Formula	Symmetry	System	Theory	Remark	Result	observed
LaB6	Pm-3m, #221	keeping the YB6 lattice	DFT (PBE)	-	near-Fermi-level density of states (DOS, window half-width ≈ 0.2 eV) 0.116 states/eV per atom; Hill-averaged shear modulus GH 141.6 GPa; E_VRH 344.7 GPa; elastic stiffness coefficient c11 525.2 GPa; elastic stiffness coefficient c12 41.72 GPa; elastic stiffness coefficient c44 97.50 GPa	unstrained LaB6 (Pm-3m): Young's modulus = 479 GPa (298 K), C11 = 474 GPa (single crystal, 200 K, ultrasonic), C12 = 18.2 GPa (single crystal, 300 K, sound velocity), C44 = 90.1 GPa (single crystal, 300 K, sound velocity)
Al2MnO4 spinel	-	(001) in-plane biaxial strain of -0.8%	r2SCAN meta-GGA	-	V/N 9.7 A^3/atom	-
ZnSn5O6	P4mm, #99	-	PBE+D3(BJ)	-	calculated band gap Eg 0.51 eV	-
InAg5AsO6	P312, #149	-	MACE-MPA-0 (machine-learned potential)	-	enthalpy of formation -0.76 eV/atom	-
WGeSi	Cmmm, #65	+2.4% (001) biaxial strain, out-of-plane dimension fixed	DFT (PBE)	-	near-Fermi-level density of states (DOS, window half-width ≈ 0.2 eV) 0.240 states/eV per atom; E_strain 24.52 meV atom⁻¹; average in-plane stress (tensile positive) 10.60 GPa	-
Cd5MgS6	P31m, #157	-	HSE06 hybrid DFT	-	calculated band gap Eg 2.36 eV	-
Fe2SSe	P4mm, #99	-	DFT (PBE)	doubtful	near-Fermi-level density of states (DOS, window half-width ≈ 0.2 eV) 0.626 states/eV per atom; mean Fermi speed 2.757 10⁵ m/s	-
hcp La	P63/mmc, #194	-	DFT (PBE)	-	V/N 39.5 A^3/atom	La (Fm-3m): volume = 37.13 Å³/atom (diffraction)
Ba2PbHf3O9	P4/mmm	-	DFT-LDA	doubtful: it includes the strain energy of another functional's geometry	enthalpy of formation -3.48 eV/atom	-
rock-salt LaAs	Fm-3m, #225	-	DFT (PBEsol)	-	ρ_calc 6.214 g cm⁻³; mean nearest-neighbor separation 3.057 Å; cell length a 6.114 Å; average nearest-neighbor distance at the 6-coordinate As site 3.057 Å	a = 6.14 Å (rock salt)
Sn3GeO8	Pmmm, #47	-	BLYP	-	average electron effective mass 0.16 m0	-
VTaO5	Pm, #6	4.5 GPa	DFT (PBEsol)	-	distance from oxygen to the furthest atom in its first coordination sphere 2.080 Å; ΔV/V0 -4.589 %	-
CoAgO4	Amm2, #38	-	SevenNet-0 (machine-learned potential)	doubtful: it relaxed to a cell whose proportions differ from the given one's by over 8%; without LO-TO splitting	highest Γ-point phonon frequency 499 cm⁻¹	-
rhombohedral FeBiO3	-	8 GPa	r2SCAN meta-GGA	-	net magnetization 0.00 μ_B/atom	FeBiO3 (perovskite): saturation moment per atom = 0.01 μB (in a saturating field, 5 K, weak ferromagnetism of canted antiferromagnet, epitaxial film, SQUID magnetometry)
GeBrI	-	free-standing 2D crystal, biaxial strain ε∥ = +1.5%	HSE06@PBE	-	calculated minimum direct band gap 3.515 eV	-
Mg6ZnO7	C2/m	-1% biaxial strain in the (100) plane	DFT (PBEsol)	-	E_strain 2.464 meV atom⁻¹; average in-plane stress (tensile positive) -3.949 GPa	-
MoS2	-	free-standing 2D crystal, uniaxial strain εxx = -1.5%, x ∥ shortest lattice vector	DFT (PBE)	-	average electron effective mass 0.48 m0	-
defect chalcopyrite Ga2HgS4	-	-	DFT (PBE)	-	bulk modulus B0 37 GPa	bulk modulus = 48.4 GPa (powder, high-pressure XRD in methanol-ethanol)
BiTeCl	P63mc, #186	-	GW (G0W0@PBEsol)	-	calculated band gap Eg 1.71 eV	band gap = 0.7 eV (polar hexagonal layered, optical spectroscopy)
tetragonal TiBaO3	P4mm, #99	-	PW91	-	average electron effective mass 0.62 m0	electron mass = 6.5 m_e (n-type)
SnSe2	-	free-standing 2D crystal, biaxial strain ε∥ = +1.2%	HSE06@PBE	-	calculated band gap Eg 1.44 eV	-
Al2LaN3	P-3m1, #164	-	DFT (PBEsol)	-	near-Fermi-level density of states (DOS, window half-width ≈ 0.2 eV) 0.253 states/eV per atom; Hill-averaged shear modulus GH 72.27 GPa; E_VRH 190.0 GPa; elastic stiffness coefficient c11 239.9 GPa; elastic stiffness coefficient c12 110.8 GPa; elastic stiffness coefficient c13 108.8 GPa	-
VSi	Fm-3m, #225	-	SevenNet-0 (machine-learned potential)	-	elastic stiffness coefficient c11 282.7 GPa; elastic stiffness coefficient c12 48.03 GPa; elastic stiffness coefficient c44 -27.19 GPa	-
SnCd2F6	Cmcm	-	PET-MAD-S 1.6 (machine-learned potential)	-	isotropic aggregate VS 2.131 km/s; Debye temperature ΘD from the average sound velocity 296.8 K	-